At the HSEsol level, a (010) slab of In2Cs2As2O (C2/m, #12) (film thickness 10.8 Å) shows a computed smallest valence-to-conduction band gap at the same k-point of 1.509 eV.

According to HSE06, a (110) slab of double perovskite CdBa2TeO6 (film thickness 11.8 Å) has a computed smallest valence-to-conduction band gap at the same k-point of 2.530 eV. Experiment gives bulk CdBa2TeO6 (I4/m) a band gap of 3.3 eV (powder, diffuse reflectance).

At the HSE06 level, a (10-10) slab of CdSr2O3 (P-3m1, #164) (film thickness 12.3 Å) shows a computed smallest valence-to-conduction band gap at the same k-point of 2.656 eV.

At the r2SCAN level, a (100) slab of monoclinic Lu2O3 (film thickness 17.9 Å) shows a computed smallest valence-to-conduction band gap at the same k-point of 3.898 eV. When bulk Lu2O3 (cubic, Ia-3) is measured, the band gap is 5.8 eV.